First-principles data

* Sn2GeSiAs4 (space group No. 121): HSE06 volume per atom 25.3 Å³/atom
* Al3BN2P2 (space group No. 115): TPSS volume per atom 13.0 Å³/atom
* ordered TaW0.5Mo0.5 (space group No. 216): EAM (force field) volume per atom 16.7 Å³/atom
* Ca2Cd3Se4Te (space group No. 8), uniaxial strain ∥ [100]: +1.5%: optB88-vdW volume per atom 26.3 Å³/atom
* CsRb2At3 (space group No. 164), +0.5% equibiaxial strain in (0001): MS0 volume per atom 58.0 Å³/atom
* Ta3W5 (space group No. 25): r2SCAN volume per atom 16.9 Å³/atom
* Ti2NbCu3 (space group No. 187): r2SCAN volume per atom 14.5 Å³/atom
* Hf4PtPd (space group No. 123), uniaxial strain ∥ [001]: +1.2%: HSE06 volume per atom 19.6 Å³/atom
* FrYS2 (space group No. 194): PBEsol volume per atom 28.6 Å³/atom
* ZnAl2SiO6 (space group R3): PBEsol volume per atom 8.7 Å³/atom
* BaGa (space group No. 166), uniaxial strain ∥ [11-20]: +1.5%: PET-OMat-S (machine-learned potential) volume per atom 40.8 Å³/atom
* D019 WCo3 (space group No. 194), -3% equibiaxial strain in (0001): PET-OMat-S (machine-learned potential) volume per atom 11.0 Å³/atom [observed: unstrained WCo3 (P63/mmc): volume 11.69 Å³/atom (diffraction)]